crystal, space group, system, theory, result, measured
L21 VRu2Ga, -, "(110) facet, 8.4 Å film", r2SCAN meta-GGA, "near-Fermi-level density of states (DOS, window half-width ≈ 0.2 eV) 0.607 states/eV per atom", -
rhombohedral NaLuSe2, R-3m, "(11-20) facet, 8.0 Å film", r2SCAN+SOC, E_surf 0.76 J/m^2, -
monoclinic Co3NiCu10, C2, -, MACE-MPA-0 (machine-learned potential), bulk elastic modulus 146 GPa, -
rhombohedral TiW, R3, "Ta-on-W substitution (Ta(W)) (12-fold site), 1 in 16", r2SCAN+SOC, "near-Fermi-level density of states (DOS, window half-width ≈ 0.4 eV) 0.953 states/eV per atom", -
tetragonal Cu2CrSe4, I-42m, "two-dimensional structure, 2 layers", HSE06 hybrid DFT, ionization potential 5.42 eV, -
orthorhombic GdY3Cu2O8, Amm2, -, r2SCAN meta-GGA, V/N 12.4 A^3/atom, -
triclinic Mn2Fe5, P-1, "(010) facet, 10.6 Å film", GGA-PBEsol, E_surf 3.24 J/m^2, -
Mn2Fe2Co, R3m, -, MEAM (force field), second-order elastic constant C44 37.78 GPa; ν_VRH 0.368; polycrystalline P-wave velocity 5.394 km/s; transverse elastic wave velocity in the polycrystal 2.466 km/s; Debye temperature from elastic constants 362.9 K, -
tetragonal Mg2Zn3S4Se, I-4m2, "P-on-S substitution (P(S)) (next to 4 Zn), 1 in 12", r2SCAN meta-GGA, calculated width of the largest electronic gap close to EF 2.281 eV; calculated E_LUMO − E_HOMO 0.181 eV, -
orthorhombic Mg2InSbN4, Pmn21, "Na-on-Mg substitution (Na(Mg)), 1 in 16", r2SCAN+rVV10, calculated width of the largest electronic gap close to EF 1.041 eV; calculated E_LUMO − E_HOMO 0.235 eV, -
monoclinic GeSiC3, Cm, "B-on-C substitution (B(C)) (site 6 of 6), 1 in 18", DFT-LDA, "near-Fermi-level density of states (DOS, window half-width ≈ 0.4 eV) 0.078 states/eV per atom", -
tetragonal YbAu2, I4/mmm, -, PET-OMat-S (machine-learned potential), V/N 20.3 A^3/atom, volume 19.54 Å³/atom (diffraction)